According to SevenNet-l3i5 (machine-learned potential), Ga2Al5P4Sb3 (R3m) (remark: without LO-TO splitting) has a highest-frequency Γ mode without LO–TO splitting of 408 1/cm.
According to GGA-PBEsol, CaNb2O6 (C2/m, No. 12) ((001)-plane biaxial strain: +1%, cell clamped out of plane) (remark: without LO-TO splitting) has a highest-frequency Γ mode without LO–TO splitting of 842 1/cm. Measurements on unstrained CaNb2O6 (Pbcn) find a highest zone-centre phonon of 904 cm⁻¹ (powder, FT-Raman at room temperature).
At the optB88-vdW level, Ba2SeH2 (P-3m1, No. 164) (remark: without LO-TO splitting) shows a highest-frequency Γ mode without LO–TO splitting of 769 1/cm.
At the r2SCAN meta-GGA level, Li3NbO4 (I4/mmm, No. 139) (pressure: 6 GPa) (remark: without LO-TO splitting) shows a highest-frequency Γ mode without LO–TO splitting of 712 1/cm.
According to HSE06 hybrid DFT, NiAlGe (F-43m) (+0.8% uniaxial strain along [110]) (remark: without LO-TO splitting) has a highest-frequency Γ mode without LO–TO splitting of 293 1/cm.
At the HSE06 hybrid DFT level, Nb5Ru (P4/mmm, No. 123) (+1.6% [100] uniaxial strain, lateral dimensions fixed) (remark: without LO-TO splitting) shows a highest-frequency Γ mode without LO–TO splitting of 246 1/cm.
At the GGA-PBEsol level, ZnHgTe2 (Pmn21) (at 1 GPa) (remark: without LO-TO splitting) shows a highest-frequency Γ mode without LO–TO splitting of 186 1/cm.
According to r2SCAN meta-GGA, MgZnHgO3 (P2/m) (-1% uniaxial strain along [001]) (remark: without LO-TO splitting) has a highest-frequency Γ mode without LO–TO splitting of 690 1/cm.
At the HSE12s level, CaAuZn3 (I4mm, No. 107) (remark: without LO-TO splitting) shows a highest-frequency Γ mode without LO–TO splitting of 182 1/cm.
At the GGA-PBEsol level, SnHg3STe3 (Pmm2) (remark: without LO-TO splitting) shows a highest-frequency Γ mode without LO–TO splitting of 233 1/cm.
At the r2SCAN meta-GGA level, BaCuO2 (Cmcm, No. 63) (remark: without LO-TO splitting) shows a highest-frequency Γ mode without LO–TO splitting of 570 1/cm.
According to r2SCAN meta-GGA, Nb2O5 (C2/m, No. 12) ([001] axis strained uniaxially by +1%) (remark: without LO-TO splitting) has a highest-frequency Γ mode without LO–TO splitting of 968 1/cm. As measured, unstrained Nb2O5 (N, C2/m) has a highest zone-centre phonon of 995 cm⁻¹ (298 K).
At the SevenNet-l3i5+D3(BJ) (machine-learned potential) level, NaAcSbH (P-6m2, No. 187) ([0001] axis strained uniaxially by +2%) (remark: without LO-TO splitting) shows a highest-frequency Γ mode without LO–TO splitting of 837 1/cm.
According to MACE-MPA-0+D3(BJ) (machine-learned potential), HfZrTi2S8 (P3m1, No. 156) (-3% [11-20] uniaxial strain, lateral dimensions fixed) (remark: without LO-TO splitting) has a highest-frequency Γ mode without LO–TO splitting of 361 1/cm.
According to PET-OMat-S (machine-learned potential), RbCdP (P6_3/mmc, No. 194) (remark: without LO-TO splitting) has a highest-frequency Γ mode without LO–TO splitting of 251 1/cm.
According to PET-OMAD-S (machine-learned potential), Au2In2Sb (P-3m1) (-4.5% uniaxial strain along [11-20]) (remark: without LO-TO splitting) has a highest-frequency Γ mode without LO–TO splitting of 145 1/cm.